{"formula": "SrPd2P4 (strontium palladium phosphide)", "case": "slab model of the (100) surface, film thickness ~10 Å, plane indexed on the ordered lattice, Sb replacing the outermost P atoms", "xc": "PBEsol", "calculated energy gap [eV]": 0.00}
{"formula": "Ti5Ru4Rh intermetallic", "sg": "P4/mmm, #123", "case": "(101) face, 12.0-Å-thick slab", "xc": "r2SCAN+SOC", "N(E) within ~0.2 eV of EF [states/eV per atom]": 0.656}
{"formula": "GdCuGa3 intermetallic", "sg": "I4mm, #107", "case": "(100) face, 4.1-Å-thick slab", "xc": "HSE06", "total magnetic moment per atom [μB/atom]": 1.43}
{"formula": "NbRhP (niobium rhodium phosphide)", "sg": "Pnma, #62", "case": "neutral interstitial O atom (O_i), 24 atoms per supercell", "xc": "HSEsol", "N(E) within ~0.4 eV of EF [states/eV per atom]": 0.394}
{"formula": "CdHg4Zn3Te8 (cadmium mercury zinc telluride)", "sg": "Cmm2, #35", "xc": "HSE06", "calculated widest band gap in the vicinity of the Fermi level [eV]": 0.821, "calculated E_gap (HOMO-LUMO) [eV]": 0.821}
{"formula": "Ni2Nb2GeSi(010)", "sg": "Pmc2_1, #26", "case": "14.2-Å-thick slab", "xc": "HSE06", "calculated energy gap [eV]": 0.00}
{"formula": "Sr3Al2O6 (strontium aluminum oxide)", "sg": "I4/mmm, #139", "case": "(101) face, 11.0-Å-thick slab", "xc": "HSE06", "average nearest-neighbor distance [Å]": 2.019, "film thickness measured between the outermost atomic centers [Å]": 10.69, "separation of the closest pair of atoms [Å]": 1.743}
{"formula": "Na3Tl2Br5", "sg": "C2/m", "xc": "HSE06", "separation of the closest pair of atoms [Å]": 2.849}
{"formula": "IrIn5 intermetallic", "sg": "I4/mcm, #140", "case": "(100) face, 3.5-Å-thick slab", "xc": "r2SCAN", "average nearest-neighbor distance [Å]": 2.710, "film thickness measured between the outermost atomic centers [Å]": 2.232, "separation of the closest pair of atoms [Å]": 2.655}
{"formula": "Y5P4S", "sg": "I4/m", "case": "(100) surface, 8.8 Å film", "xc": "LDA", "N(E) within ~0.2 eV of EF [states/eV per atom]": 0.254}
{"formula": "BaPdCl4 (barium palladium chloride)", "sg": "Pbcn, #60", "case": "(010) face, 18.6-Å-thick slab", "xc": "HISS", "calculated lowest direct bandgap [eV]": 3.994}
{"formula": "Ag3AuS2 (silver gold sulfide)", "sg": "Ibam, #72", "case": "(010) face, 19.0-Å-thick slab", "xc": "PET-OMAD-S (machine-learned potential)", "surface energy [J/m²]": 0.23}
{"formula": "SrRuSi2 (strontium ruthenium silicide)", "case": "slab model of the (010) surface, film thickness ~8 Å, plane indexed on the ordered lattice, Fe replacing the outermost Ru atoms", "xc": "PBEsol", "E_vac − EF [eV]": 3.34}
{"formula": "KO3Br(11-20)", "sg": "R3m, #160", "case": "11.9-Å-thick slab", "xc": "r2SCAN", "surface energy [J/m²]": 0.20}
{"formula": "ordered Zr0.5Ti0.5I2", "sg": "Cm, #8", "xc": "OFR2", "remark": "doubtful: the gap is so narrow that the bands may be crossed or inverted", "calculated energy gap [eV]": 0.13}
{"formula": "ZnIr2Sn2 intermetallic", "sg": "P-3m1, #164", "case": "(10-11) face, 12.4-Å-thick slab", "xc": "SOGGA", "E_vac − EF [eV]": 4.57}
{"formula": "Sc5Ni2Bi intermetallic", "sg": "I4/mcm, #140", "case": "neutral Sc interstitial (Sc_i), 32 atoms per supercell", "xc": "r2SCAN", "maximum change in position of a host atom [Å]": 0.547}
{"formula": "Y8P3S4", "sg": "C2/m", "case": "neutral H interstitial, 30-atom cell, from the pure elements", "xc": "BEEF-vdW", "remark": "doubtful: it includes the strain energy of another functional's geometry", "defect formation enthalpy ΔHf [eV]": -0.36}
{"formula": "Co2Pd3Ni2 intermetallic", "sg": "R3m, #160", "xc": "EAM (force field)", "bulk elastic modulus [GPa]": 169}
{"formula": "beta-MoMgO4", "sg": "C2/m, #12", "case": "Se at the O position (Se_O) (site 1 of 5), on 1 of 32 sublattice sites", "xc": "HSE06", "calculated widest band gap in the vicinity of the Fermi level [eV]": 4.189, "calculated E_gap (HOMO-LUMO) [eV]": 4.189, "lab value": "undoped MoMgO4 (C2/m): band gap 4.97 eV (single crystal, optical absorption edge)"}
{"formula": "MgCd2Sn2Se5 (magnesium cadmium tin selenide)", "sg": "R3m, #160", "xc": "r2SCAN-L", "N(E) within ~0.2 eV of EF [states/eV per atom]": 0.030}
{"formula": "BaMgAuAg intermetallic", "sg": "R3m, #160", "case": "(11-20) face, 9.5-Å-thick slab", "xc": "r2SCAN", "N(E) within ~0.2 eV of EF [states/eV per atom]": 0.520}
{"formula": "Al2Ga3N2P3", "sg": "I-4m2, #119", "xc": "PBEsol", "calculated E_gap (HOMO-LUMO) [eV]": 0.000}
{"formula": "Rb2CrCl4 (rubidium chromium chloride)", "sg": "I4/mmm, #139", "case": "(100) face, 5.0-Å-thick slab", "xc": "PBEsol+SOC", "remark": "doubtful: it includes the strain energy of another functional's geometry", "surface energy [J/m²]": 0.19}